First-principles data

LDA predicts that B2 PdMn (+3% (110) biaxial strain) has a calculated band gap of 0.00 eV. In experiments on unstrained PdMn (P4/mmm), the band gap is 0 eV (metallic, no gap). PBE gives vacancy-ordered double perovskite Rb2TiCl6 (Fm-3m) a formation energy of -1.87 eV per atom. When Rb2TiCl6 (Fm-3m) is measured, the formation enthalpy is -1767 kJ/mol, or -2.035 eV/atom. rev-vdW-DF2 predicts that CrFeSe₂ (P4̄m2, #115) has a volume of 18.7 Å³ per atom. PBEsol gives RhCu (P6̄m2, #187) (in the NiCu lattice) a mean distance to the nearest neighbour of 2.467 Å and a mean distance from the Rh site to its 12 nearest neighbours of 2.481 Å. r²SCAN predicts that a two-dimensional structure of GaS (in the GaSe lattice) has an electron affinity of 4.34 eV. WC predicts that Au₂In (P6₃/mmc, #194) has a density of states within about 0.2 eV of the Fermi level of 0.269 states/eV per atom. LDA gives ZrS2 (P-3m1) (at 3 GPa) (remark: doubtful: the gap is so narrow that the bands may be crossed or inverted) a calculated smallest direct gap of 1.087 eV. LDA predicts that VWMo₂S₈ (P6̄m2, #187) (in the TaWMo₂S₈ lattice) has a density of states within about 0.4 eV of the Fermi level of 0.205 states/eV per atom, a spin polarisation near the Fermi level of -6.96 % and a largest spin moment on one atom of 0.313 μB. r²SCAN predicts that ordered Sn₁.₅Si₀.₅C (P3m1, #156) (at 0.5 GPa) has a lattice constant a of 3.258 Å, a lattice constant c of 12.35 Å, a density of 5.970 g/cm³, a mean distance to the nearest neighbour of 2.125 Å and a mean distance from the Sn site to its first shell of neighbours of 2.423 Å. mBJ predicts that In₂GaAs₃ (Imm2, #44) (ε_biax = +2% in the (001) plane, all other strains zero) has a calculated smallest direct gap of 0.279 eV. PBE predicts that ZrPtGe (F4̄3m, #216) has an elastic constant C44 of 74.17 GPa, a Poisson's ratio (Hill average) of 0.315, a longitudinal speed of sound in a polycrystal of 4.780 km/s, a transverse speed of sound in a polycrystal of 2.486 km/s and an elastic Debye temperature of 305.1 K. PW91 predicts that Pb₂SnTiO₆ (Pmm2, #25) has a formation energy of -1.92 eV per atom. PBEsol+D3(BJ) predicts that NaLaSn₂O₆ (Fm3̄m, #225) (at 12 GPa) (remark: doubtful: it includes the strain energy of another functional's geometry) has an enthalpy relative to the P4/mmm structure of 93.67 meV/atom. rev-vdW-DF2 predicts that H₃TeCCl₃ (P2₁/c, #14) has a volume of 18.5 Å³ per atom. In experiments on it, the volume is 18.84 Å³/atom (diffraction). PBEsol gives TiPdSi₂ (P2₁/m, #11) (at 6 GPa) a lattice constant a of 4.827 Å, a lattice constant b of 3.501 Å, a lattice constant c of 6.703 Å, a density of 6.178 g/cm³, a mean distance to the nearest neighbour of 2.396 Å and a shortest distance from Ti to its first shell of neighbours of 2.522 Å. PBEsol predicts that NaAgCr2F8 (Immm) has a volume of 13.6 Å³ per atom. PBEsol predicts that ordered Ge₀.₇₅Si₀.₂₅ (P3m1, #156) (remark: without LO-TO splitting) has a highest zone-center phonon of 389 cm⁻¹. PBE gives Ta₃Ru₂ (P4/mmm, #123) (at 1.5 GPa) a density of states within about 0.2 eV of the Fermi level of 0.942 states/eV per atom. AM05 predicts that Ru2AlO4 (Fd-3m) has a density of states within about 0.4 eV of the Fermi level of 0.542 states/eV per atom, a spin polarisation near the Fermi level of -29.13 % and a largest spin moment on one atom of 0.495 μB. HSE06@PBE gives Na₂WO₄ (Fd3̄m, #227) a calculated smallest direct gap of 6.531 eV. PBEsol predicts that W₄VN₅ (I4/m, #87) has a magnetic moment of 0.21 μB per atom. PBE predicts that ZrGeSi₂O₈ (P1, #1) (remark: doubtful: it includes the strain energy of another functional's geometry) has an energy relative to the C2 order with 100% unlike pairs of -1.162 meV/atom. PBEsol gives Cd₃S₂Se (P3m1, #156) a hole mass (harmonic mean over directions) of 0.255 m_e. PET-OMat-S (machine-learned potential) gives InBiGe2P4 (I-4) a lowest optical phonon at the zone centre (negative if imaginary) of 57.86 cm⁻¹. PBE+D3(BJ) predicts that ZnPb3O4 (P4mm) (+0.5% uniaxial strain along [100]) has a hole mass (harmonic mean over directions) of 1.951 m_e, an energy relative to the unstrained cell of 0.022 meV/atom and a uniaxial stress, positive in tension of 0.041 GPa. rev-vdW-DF2 predicts that PbGe₃S₂Se₂ (Imm2, #44) has a formation energy of -0.34 eV per atom. PBE gives a two-dimensional structure of NbTe₂ a work function of 5.02 eV. PBE predicts that LaLuO3 (P3m1) (+1.6% uniaxial strain along [0001]) has a lattice constant a of 3.751 Å, a lattice constant c of 6.092 Å, a density of 8.094 g/cm³, a longest distance from O to its first shell of neighbours of 3.146 Å and a mean transverse strain of -0.341 %. PET-OMAD-S (machine-learned potential) gives Ba₂BiTaO₆ (C2/m, #12) (-1% (001) biaxial strain) an energy relative to the unstrained cell of 1.761 meV/atom and a mean in-plane stress, positive in tension of -1.808 GPa. MACE-MPA-0 (machine-learned potential) predicts that Pb3HfSn2O9 (Cmmm) has a formation energy of -1.91 eV per atom. HSE06 gives HfZr₂TiS₈ (I4̄2m, #121) a calculated band gap of 1.53 eV. PET-MAD-S 1.6+D3(BJ) (machine-learned potential) predicts that Si₃As₄ (P31c, #159) (-2.4% (0001) biaxial strain) (remark: without LO-TO splitting) has a highest zone-center phonon of 448 cm⁻¹.